Computed values

Formula; Case; lab value; Functional; Calculated smallest direct gap [eV]
B-Ta₂O₅; ε_biax = +2% in the (100) plane; unstrained Ta2O5 (Amm2): band gap 4.0 eV (powder, diffuse reflectance); GW (G0W0 from HSE06); 5.228